Calculated properties

Calculations on NbI2Br2 (C2/m) with HSE yield a calculated band gap of 0.58 eV.

With B3LYP, we obtain for ZnTaO₃F (#7) a calculated band gap of 5.88 eV.

Calculations on TlBi₂O₄I (#123) with HSE yield a calculated band gap of 2.17 eV.

Calculations on Cs₃Sb₇ (cesium antimonide) (#160) with HSE06 with spin-orbit coupling yield a calculated band gap of 1.10 eV.

Calculations on Tl₂PtF₆ (thallium platinum fluoride) (#225) with HSE yield a calculated band gap of 4.44 eV.

With r²SCAN, we obtain for LiSbS2 (C2/c) a calculated band gap of 1.77 eV.

Calculations on rock-salt NaCl with r2SCAN+rVV10 yield a calculated band gap of 5.98 eV. Experiment gives NaCl (Fm-3m) a band gap of 8.5 eV.

Calculations on double perovskite Ca₃WO₆ with HSE yield a calculated band gap of 4.76 eV. Measurements on it find a band gap of 3.6 eV (powder, diffuse reflectance).

Calculations on CsNbF₆ (cesium niobium fluoride) (#225) with GW (G0W0@r2SCAN) yield a calculated band gap of 10.73 eV.

Calculations on ThIrAs (thorium iridium arsenide) (#216) with GGA-PBE yield a calculated band gap of 0.00 eV.

Calculations on KTiF₅ (potassium titanium fluoride) (#74) with r2SCAN+U yield a calculated band gap of 5.20 eV.

Calculations on Ba6V2O11 (Pm) with HSE yield a calculated band gap of 3.25 eV.

Calculations on NaY₂NbO₆ (sodium yttrium niobium oxide) (#146) with r2SCANh yield a calculated band gap of 5.45 eV.

With HSE, we obtain for Cs₂InAsI₆ (#225) a calculated band gap of 0.00 eV.

Calculations on SeOBrCl (#2) with HSE yield a calculated band gap of 3.40 eV.

With r2SCAN+rVV10, we obtain for KNiI₄ (potassium nickel iodide) (#88) a calculated band gap of 0.55 eV.